With r2SCAN+rVV10, we obtain for trigonal RbLiMg2I6 in P-31m, #162 a bulk modulus of 14 GPa. Calculations on La6Ac2O10NF in P2/m with r²SCAN yield a bulk modulus of 111 GPa. Calculations on cubic Cs3Ga13As10 in Pm-3, #200 with r2SCAN+rVV10 yield a bulk modulus of 56 GPa. With r²SCAN, we obtain for orthorhombic beryllium aluminate in Imma, #74 a bulk modulus of 224 GPa. Experiment gives BeAl2O4 (Pnma) a bulk modulus of 240 GPa (single crystal, aggregate average of measured single-crystal elastic constants). Calculations on monoclinic ErTi31C31H in C2/m, #12 with r²SCAN yield a bulk modulus of 249 GPa. With r²SCAN, we obtain for Ag3Fe3Ga2Se8 in P-4 a bulk modulus of 59 GPa. With r²SCAN, we obtain for trigonal Ti3Fe2Co4GaGe2 in P3m1, #156 a bulk modulus of 180 GPa. With r²SCAN, we obtain for orthorhombic SnMoO4 in Pnma, #62 a bulk modulus of 18 GPa. Calculations on monoclinic HgZnAs2P2 in P21/c, #14 with r²SCAN yield a bulk modulus of 60 GPa. With r²SCAN, we obtain for triclinic Sc2Zr5GeSe14 in P-1, #2 a bulk modulus of 33 GPa. Calculations on AgTaWS4 in Cmcm with r2SCAN+rVV10 yield a bulk modulus of 80 GPa. With r2SCAN+rVV10, we obtain for monoclinic TlMg3In5Te12 in C2, #5 a bulk modulus of 27 GPa. With r2SCAN+rVV10, we obtain for tetragonal BaLa4As2Se2S in I4/mmm, #139 a bulk modulus of 67 GPa. Calculations on orthorhombic Al7As5Se3 in Pmc21, #26 with r2SCAN+rVV10 yield a bulk modulus of 58 GPa. With PBEsol, we obtain for rhombohedral BaZn2(AsO4)2 in R-3, #148 a bulk modulus of 64 GPa. With r2SCAN+rVV10, we obtain for triclinic MgRu3Os3Al2Si7 in P-1, #2 a bulk modulus of 209 GPa.